{"formula": "GeHgSe₂", "sg": "R3m, No. 160", "case": "keeping the SnHgSe₂ lattice", "xc": "rVV10", "lowest optical phonon at the zone centre (negative if imaginary) [cm⁻¹]": 21.89}
{"formula": "CdMn₂Si", "sg": "P4/mmm, No. 123", "xc": "DFT-r2SCAN", "remark": "doubtful", "volume [Å³/atom]": 14.2}
{"formula": "Ba₂BiIn₆Sb", "sg": "Amm2, No. 38", "xc": "DFT-PBEsol", "density [g/cm³]": 6.853, "mean distance to the nearest neighbour [Å]": 3.084, "lattice constant a [Å]": 6.870, "lattice constant b [Å]": 6.862, "lattice constant c [Å]": 13.30, "mean distance from Bi to its 5 nearest neighbours [Å]": 3.156}
{"formula": "C₂NbTa₂", "sg": "R3̄m, No. 166", "case": "keeping the NbV₂C₂ lattice", "xc": "DFT-r2SCAN", "resistivity from phonons at 300 K (in the basal plane) [μΩ cm]": 12.72, "resistivity from phonons at 300 K (along c) [μΩ cm]": 6.550, "electron-phonon coupling constant λ": 0.311, "electrons' mean free path at 300 K [nm]": 13.78}
{"formula": "WIr3O8", "sg": "R-3", "xc": "SOGGA", "volume [Å³/atom]": 9.7}
{"formula": "CuGa₂LiSe₄", "sg": "I4̄2m, No. 121", "case": "-0.5% axial strain in the [100] direction", "xc": "PET-OMAD-S (machine-learned potential)", "remark": "without LO-TO splitting", "highest zone-center phonon [cm-1]": 386}
{"formula": "LiNaTe", "sg": "P4/nmm, No. 129", "xc": "PET-OMAD-S (machine-learned potential)", "bulk modulus [GPa]": 24}
{"formula": "CuAgAl2O4", "sg": "I-4", "xc": "DFT-HSE06", "formation energy [eV/atom]": -1.98}
{"formula": "B1 GaN", "xc": "AM05", "remark": "without LO-TO splitting", "highest zone-center phonon [cm-1]": 245, "experiment": "GaN (F-43m): highest zone-centre phonon 552 cm⁻¹"}
{"formula": "1T-Se₂Sn", "sg": "P3̄m1, No. 164", "case": "+1% axial strain in the [0001] direction", "xc": "HSE06+D3(BJ)", "theoretical band gap [eV]": 1.32, "experiment": "unstrained Se2Sn (CdI2 type (C6), P-3m1): band gap 1.0 eV (indirect)"}
{"formula": "O₃S", "sg": "P2₁/c, No. 14", "case": "+2% isotropic strain within the (010) plane", "xc": "rVV10", "volume [Å³/atom]": 13.7, "experiment": "unstrained O3S (P21/c): volume 13.78 Å³/atom (diffraction)"}
{"formula": "Al₄BaO₈Sr", "sg": "P1, No. 1", "xc": "DFT (LDA)", "formation energy [eV/atom]": -3.40}
{"formula": "Al₅N₃O₃", "sg": "Pmm2, No. 25", "xc": "DFT (LDA)", "electron effective mass [m_e]": 0.52}
{"formula": "As₂CrHf", "sg": "P3̄m1, No. 164", "xc": "r2SCAN+SOC", "theoretical band gap [eV]": 0.00}
{"formula": "GeSc₃Se₂", "sg": "Immm, No. 71", "xc": "DFT (LDA)", "lowest optical phonon at the zone centre (negative if imaginary) [cm⁻¹]": 108.8}
{"formula": "GaInMo₂O₆", "sg": "Pm, No. 6", "xc": "N12-SX", "largest spin moment on one atom [μB]": 1.760}
{"formula": "hexagonal-diamond Ge", "sg": "P63/mmc", "case": "+2% uniaxial strain along [1-100]", "xc": "MACE-MPA-0 (machine-learned potential)", "energy relative to the unstrained cell [meV/atom]": 3.435, "uniaxial stress, positive in tension [GPa]": 2.317}
{"formula": "IrNi", "sg": "Pm3̄m, No. 221", "xc": "HSE12", "remark": "doubtful: a missing or small moment may come from starting with too little spin, or none", "bulk modulus [GPa]": 323}
{"formula": "BTa", "sg": "Cmcm, No. 63", "case": "+1.5% axial strain in the [001] direction", "xc": "optB88-vdW", "lowest optical phonon at the zone centre (negative if imaginary) [cm⁻¹]": 160.0}
{"formula": "MgO₅TiZr", "sg": "Cmc2₁, No. 36", "xc": "r2SCAN+D3(BJ)-ATM", "theoretical band gap [eV]": 3.75}
{"formula": "Cl₂I₄K₂Sn", "sg": "C2/m, No. 12", "xc": "DFT-HSE06", "electron effective mass [m_e]": 0.50}
{"formula": "CGe₃Si₆", "sg": "Cm, No. 8", "case": "+1.5% axial strain in the [001] direction", "xc": "MACE-MPA-0 (machine-learned potential)", "volume [Å³/atom]": 19.1}
{"formula": "cubic Cl₃MgRb", "case": "-0.5% isotropic strain within the (110) plane", "xc": "r2SCAN+D4", "energy relative to the unstrained cell [meV/atom]": 0.293, "mean in-plane stress, positive in tension [GPa]": -0.381}
{"formula": "CaF₆Sn", "sg": "P312, No. 149", "xc": "DFT (LDA)", "formation energy [eV/atom]": -3.17}